DFT results

Compound; Space group; System; experiment; Functional; Remark; Calculated direct gap E_g,dir [eV]
willemite-II Si3N4; I-43d; -; Si3N4 (Fd-3m): band gap = 4.85 eV (powder, soft X-ray emission and absorption); r2SCAN+rVV10; -; 4.845
orthorhombic GaIn5N6; Pmm2, orthorhombic; -; -; r2SCAN meta-GGA; doubtful: the gap is so narrow that the bands may be crossed or inverted; 0.061
InS; P63/mmc; -; InS (Pnnm): smallest direct gap = 2.44 eV (single crystal, 300 K, optical measurements); HSE06@PBE; -; 1.524
Ga2AlPAs2; I-4m2; +1% biaxial strain in the (001) plane; -; GW (G0W0@PBEsol); -; 1.701
tetragonal AlAs2B; P-4m2, tetragonal; -; -; revPBE; -; 0.723
monoclinic La2LuO6Sc; Pm, monoclinic; using the La2LuYO6 cell parameters; -; r2SCAN meta-GGA; -; 4.381
AlIn3As4; P-43m; -; -; r2SCANh; -; 0.973
orthorhombic perovskite barium plumbate; -; uniaxial [100] strain of +1%; -; HSE06@PBE; -; 0.481